First-principles data

compound, space group, system, theory, remark, result, observed
orthorhombic Al₅Sb₃Te₃, "Pmm2, no. 25", ε_biax = +0.5% in the (001) plane, DD-RSH-CAM, -, computed smallest direct gap 1.551 eV, -
rhombohedral Ti₃PtS₈, "R-3m, no. 166", under 4.5 GPa pressure, DFT-LDA, doubtful: the gap is so narrow that the bands may be crossed or inverted, computed smallest direct gap 0.130 eV, -
rhombohedral BaIn₂O₄, "R-3m, no. 166", fixed BaBi₂O₄ cell, rev-vdW-DF2, -, computed smallest direct gap 0.795 eV, "unstrained BaIn2O4 (monoclinic, P21/c): band gap 2.8 eV (powder, diffuse reflectance)"
hexagonal zinc monosulfide (ZnS), "P6₃mc, no. 186", under 2.5 GPa pressure, HSE, -, computed smallest direct gap 3.554 eV, "ZnS (β, F-43m) at ambient pressure: band gap 3.54 eV (300 K)"
monoclinic TlCuTiTe₃, "P2₁/m, no. 11", -, HSE, -, computed smallest direct gap 0.724 eV, -
monoclinic PbVO₃, "P2₁/m, no. 11", antiferromagnetic order between adjacent (010) planes, ωB97X, -, computed smallest direct gap 8.202 eV; largest spin moment on one atom 0.981 μB, -
ScZnGaO4, R3m, +2.4% biaxial strain in the (0001) plane, r²SCAN, -, computed smallest direct gap 2.962 eV, -
trigonal Pb₃Ge₃S₂Se₄, "P-3m1, no. 164", -, HSE12s, -, computed smallest direct gap 0.348 eV, -
CdPb4S5, I4/mmm, -2% uniaxial strain along [100], DFT-LDA, -, computed smallest direct gap 0.720 eV, -
rhombohedral SiNH₆F, "R3m, no. 160", -, vdW-DF-cx, -, computed smallest direct gap 5.211 eV, -
monoclinic Pb₄Cd₂TeSSe₄, "C2, no. 5", ε_biax = +0.8% in the (100) plane, GW (G0W0 from r2SCAN), -, computed smallest direct gap 1.062 eV, -
rhombohedral Hf₃TiS₈, "R-3m, no. 166", -, evGW0@r2SCAN, -, computed smallest direct gap 1.863 eV, -